Computed values

Within PET-OMAD-S (machine-learned potential), ZrPd3 (space group I4/mmm) is found to have a bulk modulus of 172 GPa.

rhombohedral BaTiO3 (at 4 GPa) was studied in PET-OMAD-S (machine-learned potential), where its bulk modulus equals 137 GPa. As measured, BaTiO3 (rhombohedral perovskite, R3m) has a bulk modulus of 124 GPa (175 K, high-pressure neutron powder diffraction).

Within DFT-HSE06, Mo2WH3 (space group Cmcm) is found to have a bulk modulus of 303 GPa.

BaInAlGe2 (space group P3m1) was studied in DFT-HSE06, where its bulk modulus equals 51 GPa.

Within MACE-MPA-0 (machine-learned potential), Al3InSe4 (space group Pm-3m) is found to have a bulk modulus of 53 GPa.

IrRhIn2 (space group Pmmm) was studied in PET-MAD-S 1.6 (machine-learned potential) (remark: doubtful: it relaxed to a cell whose proportions differ from the given one's by over 8%), where its bulk modulus equals 158 GPa.

In5PBi2Sb2 (space group R3m) was studied in DFT-PBEsol, where its bulk modulus equals 42 GPa.

Within DFT-PBEsol, Hf2NbVN2 (space group Pm) is found to have a bulk modulus of 224 GPa.

Ag3PS4 (space group P-43m) was studied in DFT-HSE06, where its bulk modulus equals 51 GPa.

CdBeSSe (space group P3m1) was studied in DFT-PBEsol, where its bulk modulus equals 65 GPa.

Within DFT-PBEsol, MgNb2O6 (space group C2/m) is found to have a bulk modulus of 112 GPa.

Mg4STe3 (space group P3m1) was studied in PET-OMat-S (machine-learned potential), where its bulk modulus equals 37 GPa.

MgLa2Zn (space group Fm-3m) was studied in DFT-HSE06, where its bulk modulus equals 39 GPa.

Within PET-MAD-S 1.6 (machine-learned potential), MgPdZn (space group Amm2) is found to have a bulk modulus of 90 GPa.

Within optPBE-vdW, InSbS4 (space group P2/m) is found to have a bulk modulus of 29 GPa.

Within PET-OMat-S (machine-learned potential), ScGeSb (space group P4/nmm) is found to have a bulk modulus of 69 GPa.